[PBEsol] tetragonal OsRbCsO₄ (I4̄): electron band mass = 3.00 m_e
[HSE06+D3(BJ)] orthorhombic CuOI (Pna2₁) (remark: doubtful: the gap is so narrow that the bands may be inverted): orientationally averaged effective hole mass (harmonic average) = 0.763 m_e
[r2SCAN+D3(BJ)] BiOF (R-3m), +3% shear strain between [1-100] and [0001]: theoretical E_gap = 3.44 eV [experimental value: unstrained BiOF (P4/nmm): band gap = 3.4 eV]
[r2SCAN+SOC] rhombohedral Al₃RhMg₂ (R3̄m), at a pressure of 5 GPa: D(E) averaged from about 0.2 eV below to about 0.2 eV above EF = 0.295 states/eV per atom
[LDA+U] cubic WFeSr₂O₆ (Fm3̄m), ferromagnetic (remark: doubtful): average volume per atom = 11.9 Å^3/atom [experimental value: WFeSr2O6 (P21/c): volume = 12.57 Å³/atom (diffraction)]
[RPA@PBEsol] rhombohedral FeCo (R3̄m) (remark: doubtful: it includes the strain energy of another functional's geometry): ΔE (vs. C2/m phase) = -155.0 meV atom⁻¹
[PBEsol] VIr4Co3 (I4/mmm) (remark: without LO-TO splitting): ω_max(Γ) = 297 cm-1
[PBEsol+DMFT] tetragonal NiMn₃Y₂Si₄ (P4̄m2): largest lasting magnetic moment of any d shell in the paramagnetic regime = 2.166 μB, largest instantaneous d-shell moment m_inst = 2.713 μB
[PBEsol] LaSn2BiO6 (R-3), on the lattice of LaSn2TaO6: orientationally averaged effective hole mass (harmonic average) = 1.277 m_e
[PBEsol] tetragonal FeLiSe₂ (I4₁/amd): formation energy = -0.50 eV/atom
[PBEsol] trigonal MnCo₂La₆ (P3̄1m): average volume per atom = 28.4 Å^3/atom
[MGGAC] orthorhombic Bi₂Ga₂Cr (Ibam): net magnetization = 0.41 μB per atom
[vdW-DF2] CrGaF6 (P3) (remark: doubtful: it includes the strain energy of another functional's geometry): formation energy = -2.82 eV/atom
[LDA] trigonal Mo₂InCsO₈ (P3̄m1) (remark: doubtful: it includes the strain energy of another functional's geometry): formation energy = -2.20 eV/atom
[r2SCAN] hexagonal Lu₃O (P6₃22): K0 = 78 GPa
[GW (G0W0 from PBE)] Cs2PdS2 (Cmc21), -3.6% biaxial strain in the (100) plane: theoretical E_gap = 2.17 eV
[optB88-vdW] PtO₂, ultrathin sheet, lattice parameters set to SnO₂ values: orientationally averaged effective hole mass (harmonic average) = 3.183 m_e
[PBEsol] trigonal Ta₅ZrC₃Ge₃ (P3m1): D(E) averaged from about 0.4 eV below to about 0.4 eV above EF = 0.592 states/eV per atom
[r2SCAN] triclinic Al₁₁Cr₄ (P1̄), +1.2% axial strain in the [100] direction: net magnetization = 0.33 μB per atom
[r2SCAN+rVV10] monoclinic PtTiMo₂Se₈ (P2/m), at a pressure of 2 GPa: average volume per atom = 20.6 Å^3/atom
[PBEsol] trigonal Fe₂RuBi₃O₉ (P3̄m1): net magnetization = 0.48 μB per atom
[MACE-MPA-0 (machine-learned potential)] tetragonal Ir₂FeHf (P4/mmm): K0 = 212 GPa
[r2SCAN+rVV10] monoclinic GaB₃N₂Sb₂ (Pm): formation energy = 0.25 eV/atom
[r2SCAN] Pb3Sn2SSe4 (R3m), -3% biaxial strain in the (0001) plane: average volume per atom = 27.2 Å^3/atom
[rSCAN] tetragonal Ag₂Pd₅Te (I4mm), -2.4% axial strain in the [001] direction: D(E) averaged from about 0.2 eV below to about 0.2 eV above EF = 0.397 states/eV per atom
[BEEF-vdW] rhombohedral In₇PAs₄Sb₂ (R3m): C44 = 19.61 GPa, Poisson's ratio from the Hill-averaged bulk and shear moduli = 0.280, empirical Vickers hardness estimate = 3.285 GPa, longitudinal wave velocity of the polycrystalline aggregate = 3.717 km s⁻¹, transverse sound velocity vt of the polycrystalline aggregate = 2.054 km s⁻¹, Debye temperature from elastic constants = 215.3 K
[r2SCAN] orthorhombic MgPbSe₂ (Pmmn), strained +1.5% in shear between [010] and [100]: theoretical smallest direct gap = 1.747 eV
[AM05] cubic PbPtZr (F4̄3m): electron band mass = 0.79 m_e
[HSE06+D3] monoclinic SO₂ (P2₁), at a pressure of 1 GPa: average volume per atom = 17.4 Å^3/atom [experimental value: SO2 (Aea2) at ambient pressure: volume = 18.45 Å³/atom (143 K, diffraction)]
[PET-MAD-S 1.6 (machine-learned potential)] cubic ordered Sc₀.₂₅In₀.₇₅N (P4̄3m): K0 = 135 GPa
[evGW0@r2SCAN] trigonal Al₂BiLaO₆ (P3̄m1), lattice parameters set to LaYAl₂O₆ values: theoretical smallest direct gap = 4.263 eV, median ħω of optical transitions = 10.17 eV
[PBEsol] tetragonal Co₄VTi₃ (P4/mmm): formation energy = -0.32 eV/atom